Simulation summary

We ran mBJ on delafossite CuGaO2 (space group #166) and found that its theoretical largest spacing between adjacent energy levels near the Fermi level is 1.340 eV and its theoretical energy gap between occupied and unoccupied states is 1.340 eV. When it is measured, the band gap is 2.55 eV (powder, optical absorption).

We ran LDA on orthorhombic BeSiN2 (space group #33) and found that its theoretical largest spacing between adjacent energy levels near the Fermi level is 4.980 eV and its theoretical energy gap between occupied and unoccupied states is 4.980 eV.

We ran HSE06 on CsAuNH3 (space group C2/c) and found that its theoretical largest spacing between adjacent energy levels near the Fermi level is 0.801 eV and its theoretical energy gap between occupied and unoccupied states is 0.801 eV.

When Cl_S (site 1 of 8) in Hf1 S8 Sn1 Zr2 (space group #156) (1 out of 24) is calculated with HSE06+D3(BJ), the theoretical largest spacing between adjacent energy levels near the Fermi level is 1.440 eV and the theoretical energy gap between occupied and unoccupied states is 0.000 eV.